Computed values

| Crystal | Space group | Case | Method | Remark | Result | measured |
|---|---|---|---|---|---|---|
| rutile germanium(IV) oxide | - | +1% uniaxial strain along [100] | PET-OMat-S (machine-learned potential) | - | average volume per atom 9.8 A^3/atom | unstrained GeO2 (P42/mnm): volume 9.26 Å³/atom (diffraction) |
| Nb2RhCo3 | R-3m, #166 | - | MACE-MPA-0 (machine-learned potential) | without LO-TO splitting | ω_max(Γ) 310 cm-1 | - |
| MnPd7 | R-3m, #166 | - | GGA-PBEsol | - | a 5.476 Å; length of lattice vector c 13.36 Å; ρ_calc 11.49 g/cm³; average nearest-neighbor distance 2.730 Å | - |
| CaIrO3-type aluminum(III) oxide | Cmcm, #63 | at 3 GPa | r²SCAN | - | m_h* (harmonic average over directions) 1.056 m_e | - |
| Ga5N3As2 | Cm, #8 | - | r²SCAN | - | ρ_calc 5.891 g/cm³; average nearest-neighbor distance 2.061 Å; a 11.54 Å; unit cell dimension b 3.517 Å; length of lattice vector c 8.672 Å; lattice parameter β (conventional cell) 120.0 deg | - |
| ordered Cs0.5Na0.5BiTi2O6 | Amm2, #38 | -1.5% biaxial strain in the (001) plane, other dimensions held | HSE | - | average nearest-neighbor distance 1.952 Å; shortest Na–neighbor distance in the first coordination shell 2.434 Å; largest Na–ligand distance in the first coordination shell 2.585 Å | - |
| Zn4InAlO7 | P63/mmc | - | WC | doubtful: it includes the strain energy of another functional's geometry | formation energy -1.80 eV atom⁻¹ | - |
| SrCd6ZnAg3 | Amm2, #38 | - | GGA-PBEsol | - | average volume per atom 21.3 A^3/atom | - |